Calculated properties

BiCuSCl2 (Cmcm) | vdW-DF3-opt2 | calculated band gap 0.66 eV; vs lab value: band gap = 1.25 eV (orthorhombic Cmcm, powder, UV-vis-NIR diffuse reflectance)
BaTa2WSe6 (P6322) | r2SCAN+rVV10 | V/N 25.1 Å3/atom